DFT results

Measurements on ZnS (P63mc) find a volume of 19.81 Å³/atom (diffraction). Within r²SCAN, ZnS (zinc sulfide) (space group No. 156) is found to have an average volume per atom of 19.6 A^3/atom. YAlCl6 (space group No. 5) was studied in DD-r2SCANH+SOC, where its theoretical E_gap equals 7.95 eV. LaNiGa3 (space group I-4m2) was studied in SevenNet-l3i5 (machine-learned potential) (remark: without LO-TO splitting), where its ω_max(Γ) equals 216 cm⁻¹. MgHfO3 (magnesium hafnate) (space group No. 148) was studied in GGA-PBEsol, where its c33 equals 230.3 GPa, its c44 equals 71.14 GPa, its ν_VRH equals 0.286, its polycrystalline longitudinal sound velocity equals 5.952 km s⁻¹, its polycrystalline shear wave velocity equals 3.257 km s⁻¹ and its Debye temperature from elastic constants equals 480.1 K.